Calculated properties

Compound & Space group & System & Theory & Remark & Result & lab value \\
\hline
monoclinic Hf$_3$S$_5$Se & Cm, No. 8 & sheared by +2.25% between the [010] and [100] axes & PBEsol0 & - & calculated band gap 2.23 eV & unstrained Hf3S5Se (alloy, P-3m1): band gap = 1.73 eV (300 K, optical absorption edge) \\
orthorhombic La$_2$HfSn$_2$ & Immm, No. 71 & - & AM05 & - & density of states within about 0.2 eV of the Fermi level 0.903 states/eV per atom & - \\
monoclinic PbSnZn$_2$Te$_4$ & C2/m, No. 12 & lattice fixed to that of CdSnZn$_2$Te$_4$ & r2SCAN & - & density of states within about 0.2 eV of the Fermi level 0.236 states/eV per atom & - \\
Fe7Ni3 & C2/m & - & HSE06 & - & magnetic moment 2.26 μB per atom & Fe0.7Ni0.3 (alloy, fcc, Fm-3m): saturation moment per atom = 1.16 μB (powder, 5 K, 5 μm single-crystal particles, magnetization curve extrapolation) \\
tetragonal GeCO$_4$ & I$\bar{4}$, No. 82 & - & r2SCAN & - & bulk modulus 66 GPa & - \\
tetragonal VPd$_5$Te & P4/mmm, No. 123 & - & PBEsol & - & formation energy -0.23 eV per atom & - \\
NiAs-type AlP & P63/mmc & -1.5% biaxial strain in the (11-20) plane & r2SCAN & - & calculated band gap 0.00 eV & unstrained AlP (zincblende, F-43m): band gap = 2.42 eV (300 K, indirect) \\
orthorhombic Sc$_3$BN$_4$ & Imm2, No. 44 & - & SCAN & - & electron effective mass 0.45 electron masses & - \\
tetragonal Au$_3$Pd & I4/mmm, No. 139 & lattice fixed to that of Au$_3$Cu & EAM (force field) & - & shear modulus (Hill average) 43.32 GPa; Young's modulus (Hill average) 121.4 GPa; elastic constant C11 237.1 GPa; elastic constant C12 189.5 GPa; elastic constant C13 187.3 GPa; elastic constant C33 231.2 GPa & - \\
rhombohedral KIn$_2$TiCl$_6$ & R3, No. 146 & - & PBEsol & - & lattice constant a 7.442 Å; lattice constant c 18.02 Å; density 3.051 g/cm³; mean distance to the nearest neighbour 2.599 Å; shortest distance from In to its first shell of neighbours 3.072 Å; longest distance from In to its first shell of neighbours 3.207 Å & - \\
CaMnZnF6 & P312 & - & MACE-MPA-0 (machine-learned potential) & without LO-TO splitting & highest zone-center phonon 419 cm⁻¹ & - \\
monoclinic VNi$_2$Pb & P2$_1$/m, No. 11 & - & SCAN & doubtful: it includes the strain energy of another functional's geometry & formation energy 0.14 eV per atom & - \\